Simulation summary

With r2SCAN, we obtain for Ti₅Ga (P6̄2m) an atomic volume of 16.7 A^3/atom.

With r²SCAN+rVV10, we obtain for RbBaNbS₄ (P2₁/m) an atomic volume of 30.7 A^3/atom.

With r2SCAN, we obtain for SrCaSiS₄ (Ama2) an atomic volume of 24.4 A^3/atom.

With r2SCAN, we obtain for K₃LaTe₂O₉ (P6₃/mmc) an atomic volume of 16.1 A^3/atom. Experimentally, K3LaTe2O9 (P63/mmc) has a volume of 15.92 Å³/atom (153 K, diffraction).

With r2SCAN, we obtain for Sr2PtAgN (P4/mmm) an atomic volume of 22.6 A^3/atom.

Calculations on CuAu₈Zn₂ (C2/m) with r2SCAN yield an atomic volume of 16.4 A^3/atom.

With r2SCAN, we obtain for Cu₂Ag₂Au₃ (Cmmm) an atomic volume of 16.0 A^3/atom.

With r²SCAN+rVV10, we obtain for KIn₂UBr₈ (P2/m) an atomic volume of 36.2 A^3/atom.

With r2SCAN, we obtain for Ba₂Sr₇Ca₃ (P2/m) an atomic volume of 56.2 A^3/atom.

Calculations on Pd8AgSi2 (Immm) with r2SCAN yield an atomic volume of 14.8 A^3/atom.

Calculations on Ba₂RhPd₃Ge₄ (P4̄m2) with r2SCAN yield an atomic volume of 21.0 A^3/atom.

Calculations on MgZrSe2 (P63/mmc) with r2SCAN yield an atomic volume of 20.3 A^3/atom.

Calculations on Li3ErY2Se6 (C2/m) with r2SCAN yield an atomic volume of 23.0 A^3/atom.

With r²SCAN+rVV10, we obtain for C₁₁H₈BrHgI₂N₃O (C2/m) an atomic volume of 14.2 A^3/atom.

With r2SCAN, we obtain for HfZrMo (I4mm) an atomic volume of 20.2 A^3/atom.

Calculations on GdThB₈ (Cmmm) with r2SCAN yield an atomic volume of 10.6 A^3/atom.

With r2SCAN, we obtain for Sr₂In₇Si (P4̄m2) an atomic volume of 28.4 A^3/atom.

Calculations on LiAuThTe3 (Cmcm) with r²SCAN+rVV10 yield an atomic volume of 30.1 A^3/atom.

Calculations on La₂Co₅B₄ (Fmmm) with r2SCAN yield an atomic volume of 12.0 A^3/atom.

With r2SCAN, we obtain for Rh₃SnTe₅ (P2/m) an atomic volume of 23.6 A^3/atom.

With r2SCAN, we obtain for Cu₅GaSe₆ (Fmm2) an atomic volume of 20.7 A^3/atom.

With r2SCAN, we obtain for Pd₁₅ZnBi₄ (P4/mmm) an atomic volume of 16.7 A^3/atom.

Calculations on Zr₃TaAl₂C₂ (P3m1) with r2SCAN yield an atomic volume of 16.5 A^3/atom.

With r2SCAN, we obtain for Ba2AgSn7 (P-4m2) an atomic volume of 31.4 A^3/atom.

Calculations on KHgSb (P6₃/mmc) with r²SCAN+rVV10 yield an atomic volume of 33.4 A^3/atom.

With r2SCAN, we obtain for Na₃AgSn₂O₆ (C2/m) an atomic volume of 12.4 A^3/atom.

Calculations on CsTl2WCl8 (P2/m) with r²SCAN+U+rVV10 yield an atomic volume of 30.8 A^3/atom.

With r2SCAN, we obtain for CsTc(SO₄)₂ (P3̄) an atomic volume of 15.4 A^3/atom.

With r2SCAN, we obtain for ZrTa5Mo6 (Immm) an atomic volume of 16.9 A^3/atom.

Calculations on SrLaAgSe₂S (Cmcm) with r²SCAN+rVV10 yield an atomic volume of 26.0 A^3/atom.

With r2SCAN, we obtain for SrAg₂ZnIn (Imm2) an atomic volume of 23.4 A^3/atom.

Calculations on Sr3Ca5Mn4Fe4O24 (Cm) with r²SCAN+U yield an atomic volume of 10.8 A^3/atom.